fluorite CaF$_{2}$ was studied in PBEsol, where its volume equals 13.3 Å^3/atom. Experiment gives it a volume of 13.59 Å³/atom (diffraction).
RuTaVW (space group P4mm) (uniaxial strain ε = -1.5% along [110]) was studied in rVV10, where its volume equals 15.6 Å^3/atom.
AgBr$_{4}$Cu$_{3}$ (space group P$\bar{4}$3m) was studied in HSE06, where its volume equals 25.3 Å^3/atom.
Within PET-OMat-S (machine-learned potential), Pt2Pd2Cd (space group Immm) is found to have a volume of 16.2 Å^3/atom.
Within MACE-MPA-0 (machine-learned potential), Br$_{6}$CaCdInNa (space group R3) is found to have a volume of 33.4 Å^3/atom.
SnCd4Se5 (space group I-4) was studied in r2SCAN+SOC, where its volume equals 30.5 Å^3/atom.
Ba$_{3}$Lu$_{2}$O$_{7}$ (space group I4/mmm) (at 6 GPa) was studied in r2SCAN+SOC, where its volume equals 15.8 Å^3/atom.
Within HSE06, Zr3N2 (space group R-3m) (at 4.5 GPa) is found to have a volume of 14.1 Å^3/atom.
Cr2CP2 (space group R-3m) was studied in r2SCAN+D3(BJ), where its volume equals 10.8 Å^3/atom.
RbIrS2 (space group R3m) was studied in r2SCAN, where its volume equals 21.2 Å^3/atom.
Within SevenNet-0 (machine-learned potential), In$_{4}$La$_{3}$O$_{12}$Y (space group Pm) is found to have a volume of 14.2 Å^3/atom.
Within HISS, AsGa$_{2}$In$_{2}$P$_{2}$Sb (space group P2) is found to have a volume of 25.2 Å^3/atom.
Within r2SCAN, Heusler ScCu2In (space group Fm-3m) (+1% biaxial strain in the (001) plane) is found to have a volume of 16.2 Å^3/atom. In experiments on unstrained ScCu2In (Fm-3m), the volume is 16.09 Å³/atom (diffraction).
PbSeSnTe (space group C2/m) was studied in r2SCAN, where its volume equals 30.9 Å^3/atom.
B$_{2}$Mo (space group Pmmn) was studied in LDA, where its volume equals 9.2 Å^3/atom. Measurements on B2Mo (P6/mmm) find a volume of 8.36 Å³/atom (diffraction).
Li$_{2}$NaP (space group R3m) was studied in LDA, where its volume equals 18.4 Å^3/atom.